First-principles data

Formula; Space group; System; Functional; Result; lab value
KICl2; R-3m; -; DFT (PBE); V/N 43 Å3/atom; KICl2 (P21/c): volume 33.47 Å³/atom (diffraction)
NbNBr2; Cmcm, no. 63; -; r2SCAN+D4; mass density 3.61 g/cm3; -
BaSr4Au2O8; I4/mmm, no. 139; -; hybrid DFT (HSE06); calculated E_g 3.0 eV; -
aluminium phosphite; P6_3/m, no. 176; gap: G0W0; the Bethe-Salpeter equation (on r2SCAN's bands); "BSE-calculated electron–hole binding energy of the lowest-lying spin-singlet exciton 1.446 eV; energy offset ΔE of the lowest optically bright exciton from the lowest singlet state 150 meV; splitting between the lowest singlet and the first non-dark singlet 137 meV; total oscillator strength per unit volume of the lowest-energy bright exciton 0.14 per nm³; oscillator strength of the first bright exciton along its strongest polarization direction 0.4 per nm³"; -
PdP4S5; P2_1/m, no. 11; -; r2SCAN+rVV10; calculated minimum vertical gap between the valence and conduction bands 1.21 eV; -
LaOsSi3; I4mm, no. 107; -; DFT (r2SCAN); V/N 18 Å3/atom; -
quartz-type germanium(IV) oxide; -; -; r2SCAN+rVV10; V/N 13 Å3/atom; volume 13.54 Å³/atom (298 K, diffraction)
Ba2CuRhN2; C2/c, no. 15; -; DFT (r2SCAN); magnetic moment 0.0 μB/atom; -
Ba5Ga5Pb; P-6m2; -; isotropic Eliashberg theory in PBEsol; superconducting transition temperature from isotropic Eliashberg theory 0.6 K; -
LaNi2Al5; Immm, no. 71; -; DFT (r2SCAN); "mass density 4.78 g/cm3; energy above the convex hull of competing phases -33 meV per atom; cohesive energy of the solid 4.54 eV atom⁻¹; Fermi-level density of states 0.31 per eV per atom"; -
V3P; Pm-3n, no. 223; -; DFT (r2SCAN); V/N 12 Å3/atom; -
NaThTeF3; P3m1, no. 156; wavelength: 1064; at 1064 nm, r2SCAN carried to HSE06's gap by Miller's rule; "effective nonlinear optical coefficient at 1064 nm maximized over phase-matching directions 16.73 pm/V; phase-matched figure of merit d_eff²/n³ at 1064 nm 29.23 pm²/V²; powder SHG coefficient at 1064 nm 13.18 pm/V; max. d_SHG (all polarizations parallel, λ = 1064 nm) 19.80 pm/V"; -
Ac2CoFeO6; C2/m, no. 12; -; r2SCAN+U; calculated minimum vertical gap between the valence and conduction bands 2.39 eV; -
BaCu2Zn3; P6/mmm, no. 191; -; DFT (r2SCAN); V/N 19 Å3/atom; -
lead(II) titanate; Cmcm, no. 63; -; r2SCAN+rVV10; magnetic moment 0.0 μB/atom; -
potassium tellurate(IV); P-3, no. 147; -; r2SCAN+rVV10; magnetic moment 0.0 μB/atom; -